Calculated properties

SmMo6S8 in R-3 / r²SCAN / energy of formation: -1.1 eV per atom
YPdCu in Cmcm / r²SCAN / net moment: 0.0 μB per atom
VCrGeC in P-3m1 / r²SCAN / elongation of the equilibrium shape: 1.17 / flatness of the equilibrium shape: 1 / share of the equilibrium shape on its main form of face: 36 % / mean surface energy of the equilibrium shape: 1.88 J/m² / formation energy of a 5 nm particle: -0.117 eV per atom / sphericity of the equilibrium shape: 0.93
ZnIn₂SnSb₄ in I-42m / r2SCAN+rVV10 / density: 5.69 g/cm³ / energy above competing phases: 5 meV/atom / cohesive energy: 2.84 eV/atom
mitrofanovite Pt3Te4 in R-3m / r2SCAN+D4 / calculated band gap: 0.0 eV [lab value: band gap 0 eV (trigonal layered mitrofanovite, metallic, no gap)]
AgCu₃In₄Te₈ in P1, Clᵢ / the study of a defect in HSE06 (with r2SCAN+rVV10's lattice and size correction) / defect's donor level by HSE06, below the conduction-band bottom: 0.73 eV / defect's acceptor level by HSE06, above the valence-band top: 0.35 eV / defect's deepest level by HSE06, from the nearer band edge: 0.35 eV
(10-10) LaPdSn surface in P-62m / r²SCAN / surface energy: 1.1 J/m²
gallium iodate in P6₃ / PBE0 / band gap by PBE0: 5.66 eV [lab value: band gap 3.94 eV (powder, optical measurement)]
MgAl2S4 in Fd-3m / r²SCAN / energy of formation: -1.4 eV per atom
SrIrP in P2₁3 / r²SCAN / bulk modulus: 109 GPa
Ca3Pd2Al9 in Immm / r2SCAN+rVV10 / energy of formation: -0.5 eV per atom
Sc4O in Cmce, (041) surface / r²SCAN (remark: on (041), next to Sc) / barrier to splitting adsorbed NH3 in r2SCAN: 0.53 eV / energy of NH3's fragments side by side in r2SCAN: -2.84 eV / transition-state energy for splitting NH3 in r2SCAN: -0.473 eV
Ca2Rh3Zn in R-3m, (0001) surface / r²SCAN / adsorption energy of whole N2 in r2SCAN: -1.36 eV
Sc₁₇GaMo₃O₃₆ in P1 / r2SCANh / net moment: 0.0 μB per atom
(100) Zr₃TaC₄ surface in Pm-3m / the study of adsorption in HSE06 (starting from r2SCAN's structures) / adsorption energy of H by HSE06: -0.46 eV
Zr6P2O in C2/m / DFT-LDA / bulk modulus: 160 GPa
(100) Ti₅Ge₄ surface in P2₁/c / r²SCAN / surface energy: 1.6 J/m²
KCOF3 in P21/c / r2SCAN+rVV10 / depth of the self-trapped hole's level: 3.91 eV / hole self-trapping energy: 1.89 eV
fluorite-type scandium dihydride / r²SCAN / energy of formation: -0.7 eV per atom [lab value: formation enthalpy -200 kJ/mol]
(111) FeAlB surface in Cmcm, slab: large / the study of adsorption in BEEF-vdW (on RPBE's structures) / spread of the adsorption energy of H over BEEF-vdW's ensemble: 0.07 eV / spread of the adsorption energy of CO over BEEF-vdW's ensemble: 0.12 eV / spread of the adsorption energy of H less that of CO over BEEF-vdW's ensemble: 0.09 eV
(150) CePtSi₂ surface in Cmcm / r²SCAN / surface energy: 1.4 J/m²
Gd₂(CN₂)NI in Cmmm / r²SCAN / energy of formation: -1.3 eV per atom
niobium monohydride in Cmme / r²SCAN / shear modulus: 71 GPa / Young's modulus: 188 GPa
Ca₆N₃HCl₂ in P-3m1 / r2SCAN+rVV10 / volume: 18 Å³ per atom
CaZnSi₂O₆ clinopyroxene / r²SCAN / elongation of the equilibrium shape: 1.1 / flatness of the equilibrium shape: 1.197 / share of the equilibrium shape on its main form of face: 43 % / mean surface energy of the equilibrium shape: 0.99 J/m² / formation energy of a 5 nm particle: -2.782 eV per atom / sphericity of the equilibrium shape: 0.89
(101) TaPt surface in P4/mmm / r²SCAN / surface energy: 2.3 J/m²
K₃O(NO₂) in I4cm / r²SCAN / net moment: 0.0 μB per atom
RbAlO2 in Fd-3m / r2SCAN+rVV10 / electrons' distance to the next band at their edge: 2.88 eV / holes' least distance to the next band, among the states near their edge: 0.00 eV / hole mass in the lightest direction: 1.99 mₑ / hole mass in the heaviest direction: 1.99 mₑ / distance from the holes' edge to the other spin's: 0.00 eV / holes' distance to the next band at their edge: 0.79 eV
Y₁₆NiRu₁₅O₄₈ in P-1 / r²SCAN (remark: the magnetic order is undecided) / net moment: 0.2 μB per atom
Ag2Ga2Se3S in C2 / HSE06+D3 / calculated band gap: 1.8 eV
VS₂I₂ in P-1 / r²SCAN / net moment: 0.0 μB per atom
CaMn₂F₆ in P4₂/mnm / r2SCAN+U / energy of formation: -3.4 eV per atom